We ran mBEEF on PtAg3 (No. 221) (under biaxial strain of +1% in the (111) plane) and found that its volume per atom is 16.7 Å3/atom.
When CSe (No. 62) is calculated with vdW-DF2, the volume per atom is 31.1 Å3/atom.
We ran r2SCAN meta-GGA on Ba2CrSbO6 (No. 225) (under biaxial strain of -0.75% in the (111) plane) and found that its volume per atom is 13.0 Å3/atom.
We ran HISS on MgRuGa (No. 47) and found that its volume per atom is 17.7 Å3/atom.
We ran rev-vdW-DF2 on Sb2S2Te (No. 166) (under biaxial strain of -0.75% in the (0001) plane) and found that its volume per atom is 26.7 Å3/atom.
When RbBaF3 (R3c) is calculated with PBE0+SOC, the volume per atom is 23.9 Å3/atom.
When Al2Se3 (aluminum selenide) (No. 9) (under biaxial strain of -2% in the (001) plane) is calculated with PBEsol+D3(BJ), the volume per atom is 22.6 Å3/atom. When unstrained Al2Se3 (Cc) is measured, the volume is 24.63 Å³/atom (diffraction).
When Be2Zn2Se3Te (R3m) is calculated with PBEsol+D3(BJ)+U, the volume per atom is 20.1 Å3/atom.
We ran DFT (PBEsol) on Rb2InBiI6 (R-3) (-3.6% biaxial strain in the (11-20) plane) and found that its volume per atom is 44.7 Å3/atom.
We ran AM05 on ZnCu (No. 187) and found that its volume per atom is 12.4 Å3/atom. As measured, ZnCu (Pm-3m) has a volume of 12.77 Å³/atom (diffraction).
When Cs2Te (cesium telluride) (No. 62) is calculated with PET-OMat-S+D3(BJ) (machine-learned potential), the volume per atom is 51.6 Å3/atom.
We ran PET-OMAD-S (machine-learned potential) on SrP (C2/m) and found that its volume per atom is 29.7 Å3/atom. As measured, SrP (P-62m) has a volume of 28.14 Å³/atom (diffraction).